DFT-r2SCAN predicts that AgMn2InTe4 in I-42m (+1.5% biaxial strain in the (001) plane, other dimensions held) has a net magnetization of 0.00 μB per atom. DFT-PBEsol gives PdMnO<sub>2</sub> in No. 166 (at the lattice parameters of PdCoO<sub>2</sub>) a net magnetization of 0.53 μB per atom. DFT-PBEsol gives MnZn<sub>12</sub> in No. 204 (at the lattice parameters of MnAl<sub>12</sub>) a net magnetization of 0.22 μB per atom. DFT-PBEsol predicts that CrSnO<sub>2</sub> in No. 194 ((11-20) biaxial strain, ε = +1.5%) has a net magnetization of 0.73 μB per atom. DFT-r2SCAN predicts that Mn<sub>2</sub>CoIn in No. 216 (-1.5% biaxial strain parallel to (111), zero out-of-plane strain) (remark: not the ground state) has a net magnetization of 2.04 μB per atom. In the lab, unstrained Mn2CoIn (F-43m) shows a saturation moment per atom of 0.475 μB (polycrystal, 5 K, SQUID). LDA+SOC predicts that BaMoF<sub>6</sub> in No. 148 has a net magnetization of 0.25 μB per atom. WC gives sodium nickel oxide in No. 14 a net magnetization of 0.25 μB per atom. DFT-PBEsol predicts that EuFeCoP<sub>2</sub> in No. 119 has a net magnetization of 1.36 μB per atom. DFT-PBEsol gives LaCo2Sn2B in P4/mmm (remark: doubtful: it relaxed to a cell whose proportions differ from the given one's by over 8%) a net magnetization of 0.22 μB per atom. M08-SO predicts that MgMnC<sub>2</sub>O<sub>6</sub> in No. 148 has a net magnetization of 0.50 μB per atom. rMS-RPBEl predicts that CrNiF<sub>6</sub> in No. 148 has a net magnetization of 0.00 μB per atom. LDA (VWN) predicts that PtNi<sub>2</sub>Al in No. 119 has a net magnetization of 0.00 μB per atom. DFT-HSE06 gives cubic Mn<sub>2</sub>RuSn in No. 216 a net magnetization of 2.04 μB per atom. DFT-r2SCAN predicts that Sr<sub>2</sub>ZrFeO<sub>6</sub> in No. 225 has a net magnetization of 0.40 μB per atom. DFT-HSE06 gives NiPt in No. 12 a net magnetization of 0.58 μB per atom. When NiPt (disordered, Fm-3m) is measured, the saturation moment per atom is 0.25 μB (disordered, vibrating sample magnetometer). DFT-PBEsol predicts that La<sub>2</sub>Mn<sub>2</sub>O<sub>3</sub>Te<sub>2</sub> in No. 139 ((100) biaxial strain, ε = -2.4%) has a net magnetization of 0.00 μB per atom. DFT-HSE06 gives TaCr<sub>2</sub>S<sub>6</sub> in No. 12 a net magnetization of 0.57 μB per atom. rMS-RPBEl predicts that Ta<sub>6</sub>Mn<sub>4</sub>CoPd in No. 139 has a net magnetization of 0.16 μB per atom. PBEsol+SOC gives Ba<sub>2</sub>VO<sub>4</sub> in No. 139 ((100) biaxial strain, ε = +1%) a net magnetization of 0.11 μB per atom. r2SCAN+SOC predicts that LaCo<sub>2</sub>Ag in No. 123 has a net magnetization of 0.35 μB per atom. DFT-PBEsol gives TbCo2Si2 in I4/mmm a net magnetization of 1.23 μB per atom. DFT (LDA) gives C15b HfNi<sub>5</sub> a net magnetization of 0.00 μB per atom. DFT-HSE06 gives epsilon-tetramanganese nitride (uniaxial strain ε = +1% along [001]) a net magnetization of 3.09 μB per atom. Experimentally, unstrained Mn4N (ε, Pm-3m) has a saturation moment per atom of 0.23 μB (extrapolated to 0 K). DFT-HSE06 predicts that Pt8Co2ZnHg in I4/mmm has a net magnetization of 0.47 μB per atom. DFT (LDA) predicts that L12 Ni<sub>3</sub>Co has a net magnetization of 0.89 μB per atom. Experiment gives Co0.25Ni0.75 (alloy, fcc, Fm-3m) a saturation moment per atom of 0.876 μB (298 K). MS-PBEl predicts that MnSeF in No. 156 (under +1.5% shear between [11-20] and [1-100]) has a net magnetization of 1.33 μB per atom. DFT-r2SCAN gives TiOsCoGa in No. 216 (at the lattice parameters of TiFeCoGa) a net magnetization of 0.00 μB per atom. DFT-HSE06 gives Mg<sub>5</sub>TiAl<sub>2</sub> in No. 21 a net magnetization of 0.26 μB per atom. MS1 gives TaV<sub>2</sub>MoO<sub>6</sub> in No. 146 (remark: doubtful) a net magnetization of 0.30 μB per atom. rVV10 gives CuAgSe<sub>4</sub>O<sub>10</sub> in No. 2 a net magnetization of 0.00 μB per atom. PBEsol+SOC gives Cr2MoFe in R-3m a net magnetization of 0.00 μB per atom. DFT-r2SCAN predicts that CrAg<sub>3</sub>S<sub>4</sub> in No. 215 has a net magnetization of 0.15 μB per atom.